Calculated properties

formula  space group  system  theory  result  measured
Ga$_{2}$PtPdLa  P4/nmm, no. 129  (113) face  r2SCAN meta-GGA  γ$_{surf}$ 1.23 J/m²  -
CaCu4Sn  F-43m  -  r2SCAN meta-GGA  net magnetic moment μ 0.00 Bohr magnetons per atom  -
PdP$_{2}$  C2/c, no. 15  (31$\bar{1}$) face  r2SCAN meta-GGA  γ$_{surf}$ 1.27 J/m²  -
Ga$_{4}$Ba$_{3}$O$_{9}$  P$\bar{1}$, no. 2  -  r2SCAN meta-GGA  formation enthalpy -2.53 eV per atom  -
KC$_{6}$O$_{3}$NH$_{4}$  P2$_{1}$/c, no. 14  -  HSE06+D3  formation enthalpy -0.59 eV per atom  -
Co$_{5}$BaAs$_{3}$  Cmcm, no. 63  -  r2SCAN+DMFT at 600 K with a fixed double counting, paramagnetic  DMFT spectral gap in the paramagnetic state 0.0 eV; largest single-axis instantaneous local moment from dynamical mean-field theory 1.48 μB; maximum single-axis long-lived local moment of the paramagnetic phase from DMFT 0.42 μB  -
Hf3ZrO  Cm  -  r2SCAN meta-GGA  mass density 11.49 g/cm^3; formation energy with respect to competing phases 59 meV per atom; atomization energy per atom 6.67 eV per atom; electronic density of states at the Fermi level N(E$_{F}$) 0.53 per eV per atom  -
CdAlSbTe  R3m  (11-20) surface  r2SCAN meta-GGA  E$_{vac}$ − E$_{VBM}$ 4.58 eV  -
α-quartz SiO2  P3221  -  HSE06 hybrid DFT  computed minimum direct energy gap 8.08 eV  SiO2 (P42/mnm): optical gap = 8.75 eV (single crystal, 290 K, optical absorption threshold)
TiO$_{5}$S  P2$_{1}$2$_{1}$2$_{1}$, no. 19  -  r2SCAN meta-GGA  V/N 13.1 Å^3/atom  TiO5S (Pnma): volume = 12.95 Å³/atom (298 K, diffraction)
half-Heusler CdLiP  F$\bar{4}$3m, no. 216  -  r2SCAN meta-GGA  structural energy difference, ZrBeSi prototype minus this structure 208 meV per atom  -
CuNi$_{4}$Sc  F$\bar{4}$3m, no. 216  -  r2SCAN meta-GGA  mass density 7.75 g/cm^3; formation energy with respect to competing phases 0 meV per atom; atomization energy per atom 4.70 eV per atom; electronic density of states at the Fermi level N(E$_{F}$) 0.96 per eV per atom  -
Mn5Ga  Cmmm  (131) surface  r2SCAN meta-GGA  WF 4.39 eV  -
β-TeI  -  -  rev-vdW-DF2  mass density 5.50 g/cm^3; formation energy with respect to competing phases 0 meV per atom  density = 5.56 g/cm³ (β, single crystal, X-ray density, X-ray diffraction)
Ru$_{5}$MnTi$_{6}$  Immm, no. 71  (013) face, non-spin-polarized  r2SCAN meta-GGA  γ$_{surf}$ 3.16 J/m²  -
PtFeMg$_{2}$O$_{6}$  R3, no. 146  -  HSE06 hybrid DFT  computed band gap 1.28 eV  -